Calculated properties

Co6Mn5Si (Immm), (001) face, slab thickness = 5.9 Å / HSE06 (remark: doubtful: it includes the strain energy of another functional's geometry) / surface energy 1.92 J/m²
V2In2O7 (C2/m) / PET-OMat-S (machine-learned potential) / volume 14.0 Å³ per atom
YAu3Ga2 (P-1), neutral Y-on-Au antisite (next to 3 Au, 5 Ga and 2 Y), 24-atom cell, from the pure elements / LDA (remark: doubtful: it includes the strain energy of another functional's geometry) / formation energy -0.20 eV
antiperovskite Sr3GeO (Pnma), (100) face, slab thickness = 10.6 Å / HSE06 / ionization energy 1.99 eV
Sn2Al3RuSc3 (P-62m), (10-10) face, slab thickness = 18.0 Å / HISS / computed band gap 0.00 eV
Sc2Rh4Pt2B (I4/mmm), neutral Rh-on-Pt antisite, 36-atom cell / r²SCAN / mean outward shift of the defect site's first shell of neighbours -0.035 Å / largest shift of a host atom 0.035 Å
ordered LuAl0.5Ga0.5C (Pm) / PBEsol / density of states within about 0.4 eV of the Fermi level 0.124 states/eV per atom / shear modulus (Hill average) 91.48 GPa / Young's modulus (Hill average) 216.9 GPa / energy of mixing from LuAlC and LuGaC in the Cmcm structure -5.047 meV/atom / Poisson's ratio (Hill average) 0.186 / longitudinal speed of sound in a polycrystal 5.184 km/s
ordered InTe0.25S0.75 (Pm) / r²SCAN / bulk modulus 23 GPa
TaNi4P2 (P42/mnm), (001) surface, 3.5 Å film / r²SCAN / density of states within about 0.2 eV of the Fermi level 0.794 states/eV per atom
BaPbSrCaTe4 (P2/m) / TPSS / volume 37.6 Å³ per atom
Hf2FeCu (Fm-3m), (110) surface, 6.7 Å film / PET-OMat-S (machine-learned potential) / surface energy 1.68 J/m²
D022 TaNi3 (I4/mmm) / PBEsol / volume 11.9 Å³ per atom; vs experiment: volume = 12.26 Å³/atom (diffraction)
RuB (Immm), (010) face, slab thickness = 7.4 Å / r²SCAN+SOC / work function 5.46 eV
NiRu4V3 (I4/mmm), (100) face, slab thickness = 4.2 Å / PBEsol / work function 4.84 eV
NaRbSe (P4/nmm), (100) face, slab thickness = 7.2 Å / PBEsol+D3(BJ) / ionization energy 3.80 eV
Pt3RhNb4 (P4/mmm), (110) face, slab thickness = 7.9 Å / PBEsol / surface energy 2.75 J/m²
AgKCsSb (P21/m), neutral antimony vacancy (V_Sb), supercell size: 32 atoms, reference: pure elements / r²SCAN (remark: doubtful) / formation energy 3.23 eV
WTaSi (Pnma), molybdenum at the tantalum position (Mo_Ta), 1 out of 8 / MACE-MPA-0 (machine-learned potential) / substitution energy 0.78 eV
Al3PtCa2 (P63/mmc), neutral platinum vacancy (V_Pt), supercell size: 36 atoms, reference: pure elements / SOGGA / formation energy 4.15 eV
K4AuCuAsP (Cm) / PBEsol / electron effective mass 0.34 electron masses
InSc2YN4 (P2/m) / HSE06 / lattice constant a 5.644 Å / lattice constant b 3.284 Å / lattice constant c 5.702 Å / density 5.836 g/cm³ / mean distance to the nearest neighbour 2.284 Å / β of the conventional cell 109.7 °
Zn4Mg8Sr (C2/m), neutral magnesium vacancy (V_Mg) (12-fold site), periodic cell with 26 atoms / PBEsol / density of states within about 0.4 eV of the Fermi level 0.412 states/eV per atom
Pt6CrV (P4/mmm) / WC / magnetic moment 0.49 μB per atom
FeCr3 (R-3m) / HSE06 / computed band gap 0.00 eV
Ge3C2 (Imm2), (110) face, slab thickness = 11.4 Å / r²SCAN / surface energy 1.71 J/m²
B4PAsBiSb (Pm) / M08-HX / computed band gap 2.80 eV
SnCrS2 (P-1) / PBEsol+DMFT / largest lasting moment of a d shell in the paramagnet 2.971 μB / largest instantaneous moment of a d shell 3.224 μB
V2RhPt3 (Pmm2) / SG4 / density of states within about 0.2 eV of the Fermi level 0.800 states/eV per atom
Ag5Sn (C2/m) / r²SCAN+SOC / density of states within about 0.2 eV of the Fermi level 0.236 states/eV per atom
Mo3NbS8 (Cm), 2D slab, 2-layer stack / mBEEF / work function 6.28 eV
LaNiSiN (P4/nmm), (100) surface, 5.7 Å film / r²SCAN+rVV10 / density of states within about 0.2 eV of the Fermi level 0.443 states/eV per atom
ScSCl (Pmmn), 2D slab, 2-layer stack / rev-vdW-DF2 / hole mass (harmonic mean over directions) 0.445 m_e